We ran LDA on tetragonal HfIrCu2 (space group P4/mmm, No. 123) and found that its electronic density of states near the Fermi level (within about 0.2 eV) is 0.756 states/eV per atom and its average electron speed at the Fermi level is 3.463 10⁵ m/s. We ran PBEsol on tetragonal Cd5SSe4 (space group I-4, No. 82) and found that its Debye temperature derived from elastic moduli is 188.7 K. We ran rVV10 on Li2TeI4Br2 (space group C2) and found that its ΔEf is -1.04 eV atom⁻¹. When LaCo2Sb2 (space group Fmmm) is calculated with WC, the calculated VBM–CBM gap is 0.00 eV. When Pd5Ag3 (space group Cmmm) (+1.6% uniaxial strain along [010]) is calculated with PBEsol, the cell volume per atom is 15.3 Å³/atom. We ran PET-OMAD-S (machine-learned potential) on La2Ge2S (space group R-3m) and found that its cell volume per atom is 24.0 Å³/atom. We ran PBEsol on orthorhombic Mg2GaSi (space group Amm2, No. 38) and found that its ΔEf is -0.12 eV atom⁻¹. When tetragonal LiY2AuO2Te2 (space group P-4m2, No. 115) (+0.8% uniaxial deformation along [100]) is calculated with HISS, the calculated minimum vertical band gap is 2.385 eV, the E_strain is 0.489 meV/atom and the σ (uniaxial, tension positive) is 0.990 GPa. We ran r²SCAN on Mg3BN3 (space group P63/mmc) (-1.5% uniaxial strain along [1-100]) and found that its cell volume per atom is 12.3 Å³/atom. Measurements on unstrained Mg3BN3 (P63/mmc) find a volume of 12.46 Å³/atom (diffraction). When hexagonal NaScTe2 (space group P6_3/mmc, No. 194) is calculated with PBEsol (remark: doubtful), the static εr is 20.3. We ran LDA on Pb2Ti3O8 (space group C2/m) (+0.5% biaxial strain in the (010) plane) and found that its cell volume per atom is 13.2 Å³/atom. When cubic Ba2ZrTiO6 (space group Fm-3m, No. 225) is calculated with r²SCAN+rVV10, the cell volume per atom is 13.7 Å³/atom. When InBi3Ta4O16 (space group P1) is calculated with PBEsol, the ΔEf is -2.30 eV atom⁻¹. We ran EV93 on orthorhombic In2BN2P (space group Imm2, No. 44) (remark: doubtful: the gap is so narrow that the bands may be inverted) and found that its directionally averaged hole effective mass (harmonic mean) is 0.127 m_0. We ran PET-OMAD-S (machine-learned potential) on BaMoSe4 (space group I41/a) and found that its cell volume per atom is 30.4 Å³/atom. We ran PET-MAD-S 1.6 (machine-learned potential) on HfZr4 (space group Immm) (+2% biaxial strain in the (010) plane) (remark: without LO-TO splitting) and found that its highest phonon wavenumber at q = 0 (without LO–TO splitting) is 169 cm-1. When NbGaF6 (space group P312) is calculated with SevenNet-0 (machine-learned potential) (remark: doubtful: it relaxed to a cell whose proportions differ from the given one's by over 8%; without LO-TO splitting), the highest phonon wavenumber at q = 0 (without LO–TO splitting) is 631 cm-1. When scheelite calcium tungstate (strained +1.12% in shear between [110] and [001]) is calculated with r²SCAN (remark: without LO-TO splitting), the highest phonon wavenumber at q = 0 (without LO–TO splitting) is 925 cm-1. In the lab, unstrained CaWO4 (scheelite, I41/a) shows a highest zone-centre phonon of 912 cm⁻¹ (quoted from earlier observation). When rhombohedral SnZrI6 (space group R-3, No. 148) is calculated with AM05, the cell volume per atom is 40.9 Å³/atom. When cubic Eu2FeH6 (space group Fm-3m, No. 225) ((001) plane strained biaxially by -0.5%) is calculated with N12, the largest local spin magnetic moment μ_spin is 6.656 μ_B, the E_strain is 0.366 meV/atom and the ⟨σ∥⟩ (tension positive) is -0.710 GPa. When tetragonal RbBrF (space group I4/mmm, No. 139) is calculated with HSE06, the crystal density is 3.696 g/cc, the average nearest-neighbour interatomic distance is 2.542 Å, the cell length a is 4.088 Å, the c-axis lattice parameter is 19.83 Å and the average distance from the Br site to its 2 nearest neighbors is 2.427 Å. We ran r²SCAN on orthorhombic Ti4CoPd (space group Cmmm, No. 65) (remark: without LO-TO splitting) and found that its highest phonon wavenumber at q = 0 (without LO–TO splitting) is 324 cm-1. We ran r²SCAN on NaZnTeH (space group R-3m) and found that its static εr is 11.4. When monoclinic Li2Mg2TlGaO6 (space group C2, No. 5) is calculated with r²SCAN+D3(BJ), the calculated minimum vertical band gap is 2.712 eV. We ran N12 on orthorhombic-I zirconia and found that its ε∞ (isotropic average) is 5.377 and its zero-frequency electronic refractive index (directional average) is 2.319. Measurements on ZrO2 (phase not stated) find an electronic permittivity of 4.8 (refractive index squared) and a refractive index of 2.2 (mean index). When rhombohedral Ga2TeSe (space group R-3m, No. 166) (strained +3% in shear between [11-20] and [1-100]) is calculated with BEEF-vdW, the electronic density of states near the Fermi level (within about 0.2 eV) is 0.474 states/eV per atom, the average electron speed at the Fermi level is 8.087 10⁵ m/s, the E_strain is 1.537 meV/atom and the shear stress σs is 0.594 GPa. We ran HSE06 on SnZnSe2 (space group Cm) and found that its cell volume per atom is 28.6 Å³/atom. When tetragonal CaNiZnSi2 (space group I-4m2, No. 119) is calculated with PBEsol, the cell volume per atom is 15.8 Å³/atom. When tetragonal Pt2CuAl (space group P4/mmm, No. 123) is calculated with AM05, the ΔEf is -0.71 eV atom⁻¹. When khatyrkite (Al2Cu) is calculated with PBEsol (remark: without LO-TO splitting), the highest phonon wavenumber at q = 0 (without LO–TO splitting) is 324 cm-1. We ran optB88-vdW on Hf2TeSeS8 (space group P-1) and found that its electron band mass is 0.21 m_0. We ran DSH on KAuSeS (space group Pmc21) and found that its calculated VBM–CBM gap is 2.18 eV.